DFT results

Compound	Space group	System	Method	Volume [A^3/atom]	experiment
Cu3Au-type SnPt3	-	-	MACE-MPA-0 (machine-learned potential)	17	volume = 16.00 Å³/atom (diffraction)
GaPd3Mg2	P-3m1, no. 164	-	r²SCAN	15	-
SiSn	P63mc, no. 186	(0001) biaxial strain, ε = +1%	DFT-LDA	27	-
AlIn2Ir3	P4/mmm, no. 123	(001) biaxial strain, ε = +3.6%	r²SCAN	16	-
LiNaO2	P-6m2, no. 187	-	SevenNet-l3i5 (machine-learned potential)	11	-
Cd5MgSr	I-4m2, no. 119	-	r²SCAN	24	-
Pd3YP	I4mm, no. 107	-	HSE	17	-
bulk Janus 3R-MoSSe	-	-	r2SCAN+D3(BJ)	19	-
AlYO3	Imma, no. 74	-1% [100] uniaxial strain	PET-MAD-S 1.6 (machine-learned potential)	10	unstrained AlYO3 (P63/mmc): volume = 12.34 Å³/atom (diffraction)
MgRbSbI6	P312, no. 149	-	GGA-PBEsol	45	-
CuNCO	Cmcm	-	rev-vdW-DF2	13	-
CaTe	P63/mmc, no. 194	-	GGA-PBEsol	32	CaTe (Fm-3m): volume = 31.93 Å³/atom (diffraction)
AlZnCuCa	R3m, no. 160	-	HSE	21	-
NiFePt2Ca4N2	I4/mmm, no. 139	-	MACE-MPA-0 (machine-learned potential)	18	-
SnPbBaO4	Cmcm, no. 63	-	GGA-PBEsol	16	-
GaSb-I	-	(111) biaxial strain, ε = +1.2%	PET-MAD-S 1.6+D3(BJ) (machine-learned potential)	29	-
Au5Ca	P6/mmm, no. 191	-	PBEsol+SOC	20	-
SnGe3C6	I-4m2, no. 119	-	GFN1-xTB (tight binding)	11	-
LiSrBa	I4mm, no. 107	-	r2SCAN+rVV10	47	-
In3Cd3P3Se2S	Cm, no. 8	under 1 GPa	HSE	26	-
In3Ga5As8	P3m1, no. 156	-	r2SCAN+rVV10	25	-
cubic perovskite NbBaO3	Pm-3m, no. 221	under 5 GPa	r²SCAN	13	NbBaO3 (Pm-3m) at ambient pressure: volume = 13.18 Å³/atom (diffraction)
ilmenite-type ZnGeO3	-	(0001) biaxial strain, ε = +2.4%	rigid-ion Morse (force field)	10	-
TaLuO4	P2/c, no. 13	+2.4% [010] uniaxial strain	GGA-PBEsol	12	unstrained TaLuO4 (P2/c): volume = 11.92 Å³/atom (diffraction)